First-principles data

Crystal, Space group, Case, lab value, Method, Remark, Result
Y₂Zn₂NiPtGe₄, No. 21, -, -, PBEsol, -, polycrystalline longitudinal sound velocity 4.747 km/s; S-wave velocity of the polycrystalline material 2.523 km/s; elastic Debye temperature θ_D 326.4 K
τ-MnAl, No. 123, under uniaxial strain of +0.5% in the [100] direction, -, PBEsol+DMFT, -, largest screened d-shell local moment in the paramagnetic phase 2.529 μB; maximum short-time (τ = 0) d-shell moment 2.940 μB
TiPtAu, No. 129, -, -, HSE06, without LO-TO splitting, maximum zone-center phonon frequency (no LO-TO splitting) 274 cm^-1
Na₂RbRhCl₆, No. 146, -, -, mBEEF, doubtful, electron effective mass 3.66 m₀
BeCdGe₂P₄, No. 82, -, -, PBE0, -, theoretical lowest direct bandgap 2.677 eV
W2IrPt, Cmmm, -, -, HSE06, -, DOS within ~0.2 eV of E_F 0.394 states/eV per atom; average band velocity magnitude at E_F 6.356 10⁵ m/s
ordered TlCl₀.₄Br₀.₆, No. 12, -, -, r2SCAN+rVV10, -, cell volume per atom 34 Å³ per atom
LaAuInGa2, Imm2, -, -, HSE06, -, E_form -0.7 eV atom⁻¹
W₈Hg, No. 139, under uniaxial strain of +2.4% in the [001] direction, -, HSE06, -, DOS within ~0.2 eV of E_F 0.566 states/eV per atom; strain energy 9.725 meV/atom; uniaxial stress σ (positive in tension) 8.021 GPa
CsHF, No. 12, under uniaxial strain of +1.5% in the [100] direction, -, PBEsol, without LO-TO splitting, maximum zone-center phonon frequency (no LO-TO splitting) 4002 cm^-1
Ag₃Ga, No. 221, "(111)-plane biaxial strain: +1.6%, cell clamped out of plane", -, rSCAN, -, DOS within ~0.2 eV of E_F 0.311 states/eV per atom; average band velocity magnitude at E_F 11.66 10⁵ m/s
Sc₂Co, No. 140, -, volume = 19.04 Å³/atom (diffraction), HSE06, -, cell volume per atom 19 Å³ per atom
CdZnGeO₄, No. 26, -, -, HSE06, doubtful: it relaxed to a cell whose proportions differ from the given one's by over 8%, E_form -1.4 eV atom⁻¹
Ti3Ir2Pt, P4/mmm, -1.2% biaxial strain in the (001) plane, -, HSE06, without LO-TO splitting, maximum zone-center phonon frequency (no LO-TO splitting) 312 cm^-1
BaPdZn₂, No. 166, -, -, PBEsol, -, cell volume per atom 23 Å³ per atom
ordered Al₀.₅In₀.₅P₀.₂₅As₀.₇₅, No. 12, +1.2% equibiaxial strain in (001), -, r2SCAN, -, DOS within ~0.2 eV of E_F 0.395 states/eV per atom; strain energy 2.567 meV/atom; mean biaxial stress (tension positive) 1.712 GPa
ordered Ba₀.₇₅Sr₀.₂₅S₀.₂₅Se₀.₇₅, No. 47, -, -, PET-MAD-S 1.6 (machine-learned potential), -, isotropic shear modulus μ (Hill approximation) 26.63 GPa; modulus of elasticity (Hill average) 65.92 GPa; maximum zone-centre vibrational frequency of the computational cell 195.6 cm^-1; enthalpy of mixing ΔH_mix from the Pmmm end members Ba₄SSe₃ and Sr₄SSe₃ 8.574 meV/atom; Poisson's ratio ν_H in the Hill approximation 0.237; polycrystalline longitudinal sound velocity 4.072 km/s
HfSn₂Se₆, No. 12, lattice parameters set to TiSn₂Se₆ values, -, HSE12, -, theoretical lowest direct bandgap 1.469 eV
La₂Ir₂Ni, No. 71, -, -, HSE06, -, cell volume per atom 21 Å³ per atom
CoNi₅, No. 123, "under uniaxial strain of +1.6% in the [110] direction, other dimensions fixed", -, PBEsol, without LO-TO splitting, maximum zone-center phonon frequency (no LO-TO splitting) 290 cm^-1
ordered GaP₀.₅Sb₀.₅, No. 12, -, -, PET-OMAD-S (machine-learned potential), doubtful, isotropic shear modulus μ (Hill approximation) 23.43 GPa; modulus of elasticity (Hill average) 63.25 GPa; Poisson's ratio ν_H in the Hill approximation 0.350; polycrystalline longitudinal sound velocity 4.065 km/s; S-wave velocity of the polycrystalline material 1.954 km/s; elastic Debye temperature θ_D 241.9 K
Cu2GeS3, Imm2, -, -, r2SCAN, -, cell volume per atom 18 Å³ per atom
Pt₅Zn, No. 12, -, -, rVV10, -, DOS within ~0.2 eV of E_F 0.958 states/eV per atom
ordered Mg₀.₈Zn₀.₂S₀.₈Se₀.₂, No. 160, -, -, r2SCAN, -, E_form -1.5 eV atom⁻¹
Ti4AuAsN2, P-6m2, -, -, r2SCAN, -, unit cell dimension a 3.104 Å; cell parameter along the c axis 12.55 Å; volumetric mass density 7.791 g/cm^3; ⟨d_NN⟩ 2.254 Å
LuAl₂Ga₂N₅, No. 160, -, -, SevenNet-l3i5 (machine-learned potential), -, E_form -1.0 eV atom⁻¹
Fr2KI3, P-3m1, -, -, PBEsol, -, cell volume per atom 53 Å³ per atom
Ca₂ZnNAs, No. 11, -, -, PET-OMat-S (machine-learned potential), -, isotropic shear modulus μ (Hill approximation) 36.55 GPa; modulus of elasticity (Hill average) 90.61 GPa; Poisson's ratio ν_H in the Hill approximation 0.240; polycrystalline longitudinal sound velocity 5.239 km/s; S-wave velocity of the polycrystalline material 3.066 km/s; elastic Debye temperature θ_D 372.7 K
Mg₃BeS₂Se₂, No. 160, -, -, r2SCAN, -, E_form -1.3 eV atom⁻¹
CoSnO₂, No. 194, -, -, r2SCAN, -, volumetric mass density 7.137 g/cm^3; ⟨d_NN⟩ 2.028 Å; unit cell dimension a 2.970 Å; cell parameter along the c axis 12.77 Å; mean distance between the cobalt site and the 6 closest atoms 1.950 Å
Pt5Au, P4/mmm, -, -, HSE06, without LO-TO splitting, maximum zone-center phonon frequency (no LO-TO splitting) 194 cm^-1
ordered Sr₀.₅Ca₀.₅PbTe₀.₅Se₀.₅S, No. 6, -, -, r2SCAN-L, -, harmonic average of the effective mass of holes over crystal directions 0.424 m₀; enthalpy of mixing ΔH_mix from the Pm end members SrCaPb₂TeS₃ and SrCaPb₂TeSe₃ -8.929 meV/atom